Formula, Space group, System, Functional, Remark, Result, measured
BiCoO5P, P2_1/c, -, r²SCAN+U, -, density 6.13 g/cm³; energy above competing phases -16 meV/atom, -
beta-NOTa, -, interstitial Ne, "the study of a defect (r²SCAN, against HSE06's band edges)", -, "defect's formation energy in mid-gap, under the growth that favours it 3.63 eV; interstitial's formation energy in mid-gap, from its element 3.63 eV", -
Cu2MgSe3SiTe, Cm, -, r²SCAN+rVV10, -, volume 23.0 Å³/atom, -
GeCN3H6I3, P2_1/c, Ga at the Ge position, "r²SCAN+rVV10, against HSE06's band edges", -, "defect's deepest level, from the nearer band edge 1.07 eV; defect's donor level, below the conduction-band bottom 2.34 eV; dopant acceptor level above the valence-band top 1.07 eV", -
AgNY3(0 1 0) slab, Imma, -, r2SCAN, -, surface energy 1.17 J/m2, -
η-carbide CNb4Ni2(1 1 1) slab, -, -, r2SCAN, "on the NbNi side of (111), O next to Nb, H to Nb and Ni", barrier to splitting adsorbed H2O in r2SCAN 0.32 eV; energy of H2O's fragments side by side in r2SCAN -2.28 eV; transition-state energy for splitting H2O in r2SCAN -0.792 eV, -
AlAsO4, I-4, (100) surface, r2SCAN, -, surface energy 1.01 J/m2, -
MgTe2Zn, P-4m2, -, r2SCAN, -, formation energy -0.80 eV/atom, -
Mo3Pd5, Pmm2, -, r2SCAN, -, density 11.25 g/cm³; energy above competing phases 71 meV/atom; cohesive energy 4.68 eV/atom; states at Fermi level 0.69 per eV per atom, -
perovskite O3RbU, -, -, r2SCAN, -, magnetic moment 0.00 μB/atom, -
KRhSn(0 0 1) slab, P4/nmm, -, r2SCAN, -, surface energy 0.10 J/m2, -
BeHgTe2, I-42d, -, r²SCAN+rVV10, -, shear modulus 25 GPa; Young's modulus 64 GPa, -
perrierite-type O22Si4Sr4Ti5, C2/m, -, r2SCAN, -, volume 12.2 Å³/atom, volume = 12.09 Å³/atom (diffraction)
AgSbTe2, R-3m, -, PBEsol, -, density 7.47 g/cm³; energy above competing phases 7 meV/atom; states at Fermi level 0.30 per eV per atom, AgSbTe2 (Fm-3m): density = 7.12 g/cm³ (composition may be Ag19Sb29Te52)
Mn5Co6Ga, Cmmm, -, r2SCAN, -, formation energy -0.15 eV/atom, -
Co4Ga3Ge, Im-3m, no spin, r2SCAN, -, computed band gap 0.00 eV, -
beta-AsLiO5V, -, -, r²SCAN+U, -, bulk modulus 96 GPa, -
Nb2PtTe6, P-31m, -, vdW-DF-cx, -, magnetic moment 0.00 μB/atom, -
Mg3MnO4, I4/mmm, "neutral O vacancy defect, O-rich", r²SCAN+U, -, formation energy 6.58 eV, -
Ga7AlP8, F-43m, -, a fit to the RPA's screening (on r²SCAN's bands), -, inverse range of the screening 1.24 Å⁻¹, -
AlIr2Nb(1 1 0) slab, Fm-3m, -, r2SCAN, perhaps lowered by a distortion, surface energy 1.36 J/m2, -
beta'-Mo9O26, -, -, r2SCAN, -, shear modulus 50 GPa; Young's modulus 128 GPa, -
spinel Ga2O4Zn, -, -, r²SCANh, -, formation energy -2.04 eV/atom, -
Ca2F2O2, C2/m, -, r2SCAN, -, bulk modulus 94 GPa, -
CaPtGa5, P4/mmm, neutral Ga vacancy, r2SCAN, -, change of the net moment by a vacancy 0.00 μB, -
Ga2GeSe, I-42d, -, vdW-DF-cx, -, formation energy -0.26 eV/atom, -
Cs2Zn3GeSb4, Ibam, "(001) surface, slab: large", RPBE, relaxed again to a volume 10% larger than its try's, adsorption energy of O by RPBE 0.592 eV, -
BiCa24Co5O36, P-3, -, r²SCAN+U, -, density 4.15 g/cm³; energy above competing phases 39 meV/atom, -
NaO3Pa(1 0 0) slab, Pm-3m, -, r²SCAN+rVV10, -, ionization potential 4.07 eV, -
Sr2Mn3O8, R-3m, -, r2SCAN, -, bulk modulus 133 GPa, -
FeRhSb6(1 0 0) slab, C2/m, -, r²SCAN+rVV10, -, surface energy 1.00 J/m2, -
PdAg40Au15, P1, -, r2SCAN, -, bulk modulus 116 GPa, -